Computed values

Formula & Space group & System & Method & Remark & Volume [Å^3/atom] & experiment \\
\hline
AuIn2 & Fm-3m & - & r2SCAN+D3(BJ) & - & 23.2 & volume 22.91 Å³/atom (diffraction) \\
NaCoZr2F11 & C2/m & under uniaxial strain of -2% in the [010] direction & PET-OMat-S (machine-learned potential) & - & 14.6 & unstrained NaCoZr2F11 (C2/m): volume 13.98 Å³/atom (293 K, diffraction) \\
InGa6P2Sb5 & R3m & - & SevenNet-l3i5 (machine-learned potential) & - & 27.5 & - \\
elpasolite Cs2LiLaCl6 & - & - & CHGNet 0.3.0 (machine-learned potential) & - & 32.0 & - \\
Eu2CaO3 & C2/c & - & PBE+U & - & 16.3 & - \\
Co3NiSi8 & C2/m & - & GFN1-xTB (tight binding) & - & 13.9 & - \\
Mg3Cd3Zn2O8 & Pmm2 & - & MACE-MPA-0 (machine-learned potential) & - & 11.3 & - \\
vacancy-ordered double perovskite Cs2SnCl6 & - & under uniaxial strain of +1.6% in the [001] direction & MACE-MPA-0 (machine-learned potential) & - & 35.0 & unstrained Cs2SnCl6 (Fm-3m): volume 30.77 Å³/atom (diffraction) \\
AgInSn & Cm & ε_biax = -2% in the (010) plane & DFT (PBE) & - & 23.4 & - \\
HfWN2 & P-6m2 & ε_biax = +2.4% in the (0001) plane & DFT (PBE) & - & 11.2 & - \\
β-LaSc3B4O12 & - & under uniaxial strain of -2% in the [1-100] direction & DFT (PBEsol) & - & 11.0 & unstrained LaSc3B4O12 (Cc): volume 11.10 Å³/atom (diffraction) \\
MgS & P63mc & at 12 GPa & PET-OMat-S (machine-learned potential) & - & 19.7 & MgS (Fm-3m) at ambient pressure: volume 17.61 Å³/atom (diffraction) \\
AlB2P2As & P3m1 & - & MACE-MPA-0 (machine-learned potential) & doubtful: it relaxed to a cell whose proportions differ from the given one's by over 8% & 14.6 & - \\
YGaSc2B2N6 & C2 & under an applied pressure of 2 GPa & DFT (PBE) & - & 12.4 & - \\
ZnSiO3 & Cm & ε_biax = +2% in the (001) plane & DFT (PBEsol) & - & 10.2 & unstrained ZnSiO3 (C2/c): volume 11.05 Å³/atom (diffraction) \\
SnSi2CGe2 & P3m1 & under uniaxial strain of -3% in the [0001] direction & WC & - & 19.4 & - \\